Simulation summary

formula & symmetry & case & expt. & functional & remark & conduction band minimum below the vacuum level [eV] \\
\hline
MgZnO2 & P3m1 & (11-20) surface, 6.6 Å film & - & PBE & - & 3.6 \\
rhombohedral InCuSSe(11$\bar{2}$0) surface & R3m & slab thickness = 8.0 Å & - & RPBE & - & 4.1 \\
orthorhombic Si$_3$CSn$_2$(100) surface & Imm2 & slab thickness = 11.2 Å & - & PBE & - & 4.6 \\
GeSe & - & free-standing 2D crystal & - & HSEsol & - & 3.3 \\
B1 ScN(110) surface & - & slab thickness = 6.3 Å & - & PBEsol & - & 2.6 \\
monoclinic InSe & - & free-standing 2D crystal, 1 layer thick & InSe (layered, R3m): electron affinity 4.45 eV (few layers) & PBE+D3(BJ) & - & 3.7 \\
monoclinic V$_2$CaO$_6$(110) surface & C2/m & slab thickness = 3.5 Å & - & PBEsol & - & 4.5 \\
alpha-As$_2$Te$_3$(100) surface & C2/m & slab thickness = 20.9 Å & - & BLYP & - & 3.9 \\
tetragonal SnSiO$_4$(110) surface & I4$_1$/amd & slab thickness = 4.6 Å & - & PBE & - & 6.2 \\
trigonal Ga$_2$PAs(11$\bar{2}$0) surface & P3m1 & slab thickness = 3.9 Å & - & PBEsol & - & 3.8 \\
LaAlO3 & I4/mcm & (100) surface, 10.8 Å film & - & PBE & - & 2.4 \\
alpha-quartz GeO$_2$(0001) surface & P3$_1$21 & slab thickness = 9.4 Å & - & HSE06@PBE & - & 4.5 \\
orthorhombic ZnMgTe$_2$(100) surface & Pmn2$_1$ & slab thickness = 6.7 Å & - & PBE & - & 3.3 \\
rhombohedral In$_2$CS(11$\bar{2}$0) surface & R3m & slab thickness = 5.8 Å & - & PBE & - & 4.4 \\
rutile TiO$_2$(100) surface & - & slab thickness = 6.9 Å & TiO2 (rutile, P42/mnm): electron affinity 3.9 eV (approximate) & optB86b-vdW & - & 5.8 \\
rhombohedral CsICl$_2$(11$\bar{2}$0) surface & R$\bar{3}$m & slab thickness = 9.0 Å & - & PBEsol & - & 3.6 \\
theta-Al$_2$O$_3$(100) surface & C2/m & slab thickness = 11.5 Å & Al2O3 (phase not stated): electron affinity 1.35 eV & PBEsol & - & 2.7 \\
HfSn3S4Se4 & - & sheet & - & PBEsol & - & 5.8 \\
BiSbSeTe2 & R3m & sheet, 2 layers & - & r2SCAN+D3(BJ) & doubtful & 5.0 \\
YScN2 & C2/m & (010) surface, 8.3 Å film & - & PW91 & - & 2.7 \\
monoclinic Sc$_2$GeHfO$_7$(010) surface & Cm & slab thickness = 4.4 Å & - & r²SCAN & - & 2.2 \\
monoclinic SnHfS$_4$ & C2/m & free-standing 2D crystal, 2 ML & - & HSE06 & doubtful: the k-points may have missed a band edge, or a crossing of bands & 6.1 \\
monoclinic MoSSe & Cm & free-standing 2D crystal, 5 ML & - & r2SCAN+rVV10 & doubtful & 4.5 \\
monoclinic SnHfS$_3$Se & Cm & free-standing 2D crystal, 2 ML & - & PBE+D3(BJ) & doubtful & 6.1 \\